When NbC (Fm-3m) is measured, the volume is 11.16 Å³/atom (diffraction). AM05 predicts that B1 NbC has an average volume per atom of 10.9 Å³ per atom.